Mg2Be3S4Se in #44 | GGA-PBEsol (remark: without LO-TO splitting) | ω_max(Γ): 593 cm-1
MgRuAl in #47 | GGA-PBEsol (remark: without LO-TO splitting) | ω_max(Γ): 399 cm-1
HfPt4Se9Te in #156, under biaxial strain of +2.4% in the (0001) plane, other dimensions fixed | r2SCAN+D3(BJ) | average distance from each atom to its closest neighbor: 2.580 angstrom | minimum first-shell distance around Te: 2.881 angstrom | first-shell Te bond distance (max.): 2.881 angstrom
reidite (ZrSiO4) in #88 | rigid-ion Morse (force field) | average volume per atom: 9.9 Å³ per atom [observed: volume 10.09 Å³/atom (diffraction)]
Zn2Al in #65 | HSE | electronic DOS in a window of about ±0.2 eV centered on the Fermi energy: 0.253 states/eV per atom
RhAsSe in P213 | r2SCAN+SOC | average volume per atom: 17.7 Å³ per atom
ordered ZrIn0.5Ga0.5 in #123 | r²SCAN | electronic DOS in a window of about ±0.2 eV centered on the Fermi energy: 0.613 states/eV per atom | avg. Fermi velocity vF: 4.497 10⁵ m/s
MgPb2S2Se in #71 | r2SCAN+rVV10 | mh* (harmonic average over directions): 0.247 mₑ
Ca4SbTe2Cl in #139 | PET-MAD-S 1.6 (machine-learned potential) | ΔEf: -1.85 eV per atom
In4BSb5 in #44, biaxially strained by -0.5% in the (001) plane | HSE03 | average volume per atom: 31.0 Å³ per atom
CdMg2STe2 in #21 | r²SCAN | theoretical E_gap: 1.23 eV
ordered Cs0.5Rb0.5AlS2 in #5 | PET-OMAD-S (machine-learned potential) | average volume per atom: 29.0 Å³ per atom
ordered Rb2PdSe0.5S1.5 in #8 | r2SCAN+D3(BJ) (remark: doubtful) | electron band mass: 0.78 mₑ
chalcopyrite AgAlSe2 | GGA-PBEsol | average volume per atom: 24.1 Å³ per atom [observed: volume 23.83 Å³/atom (diffraction)]
ordered PbSnS0.5Se1.5 in #25 | WC | lowest optical phonon frequency at Γ (imaginary shown as negative): -68.62 cm-1
CsCuCdS2 in #67 | GGA-PBEsol | VRH shear modulus G: 9.50 GPa | VRH Young's modulus: 25.00 GPa | Poisson's ratio (Hill): 0.316 | longitudinal sound speed in the polycrystalline material: 2.721 km s⁻¹ | polycrystalline transverse sound velocity: 1.412 km s⁻¹
CoF3 in #167 | TM | electronic DOS in a window of about ±0.4 eV centered on the Fermi energy: 0.949 states/eV per atom | spin polarization near the Fermi level: -62.92 % | maximum site-projected spin moment: 2.917 Bohr magnetons [observed: ordered moment 4.4 μB (for Co, 4.2 K)]
CrB-type YSi, biaxially strained by +3% in the (100) plane | HSE | electronic DOS in a window of about ±0.2 eV centered on the Fermi energy: 0.443 states/eV per atom | avg. Fermi velocity vF: 5.433 10⁵ m/s | strain energy: 22.01 meV per atom | mean in-plane stress σ∥ (positive = tensile): 5.082 GPa
BaScGeF in #129, biaxially strained by +1% in the (110) plane | GGA-PBEsol | average volume per atom: 24.8 Å³ per atom
Mg3Pd2CuGa3 in P-62m | GGA-PBEsol | electronic DOS in a window of about ±0.2 eV centered on the Fermi energy: 0.357 states/eV per atom
Co2Al2Ge in #164 | SevenNet-0 (machine-learned potential) (remark: without LO-TO splitting) | ω_max(Γ): 328 cm-1
CuRh2Pt in #139 | MACE-MPA-0 (machine-learned potential) | elastic stiffness constant C44: 125.7 GPa | Poisson's ratio (Hill): 0.318 | longitudinal sound speed in the polycrystalline material: 4.927 km s⁻¹ | polycrystalline transverse sound velocity: 2.543 km s⁻¹ | Debye temperature (elastic): 352.1 K
CsNaMg2Sb2 in P4mm | M05-2X | theoretical E_gap: 3.42 eV
Ba3Lu4O9 in #155 | SCAN0 | theoretical minimum direct band gap: 5.666 eV [observed: Ba3Lu4O9 (R3): band gap 5.64 eV (powder, diffuse reflectance)]
Sr2AgAuPd2Si4 in #21 | HSEsol | electronic DOS in a window of about ±0.2 eV centered on the Fermi energy: 0.311 states/eV per atom
tetragonal SiS2 in I-42d, +2.25% shear strain between [110] and [001] | DFT-LDA | theoretical minimum direct band gap: 2.700 eV
ordered LaZn1.5Hg1.5Si in #5 | SevenNet-0 (machine-learned potential) | average volume per atom: 21.8 Å³ per atom
Zn4VPN6 in #8 | WC (remark: doubtful: it includes the strain energy of another functional's geometry) | ΔEf: -0.46 eV per atom
SrCa2Au3 in #123 | HSE | lowest optical phonon frequency at Γ (imaginary shown as negative): 41.97 cm-1
AlGeP in P3m1 | GGA-PBEsol | mh* (harmonic average over directions): 0.160 mₑ | VRH shear modulus G: 46.99 GPa | VRH Young's modulus: 117.8 GPa | elastic stiffness constant C11: 151.6 GPa | elastic stiffness constant C12: 48.75 GPa
BeZn4S4Te in R3m, -3.6% uniaxial strain along [11-20], other dimensions held | PET-MAD-S 1.6 (machine-learned potential) | strain energy: 9.776 meV per atom | σ (uniaxial, tension positive): -4.411 GPa
Au5Ag in #123 | HSE12s | electronic DOS in a window of about ±0.2 eV centered on the Fermi energy: 0.245 states/eV per atom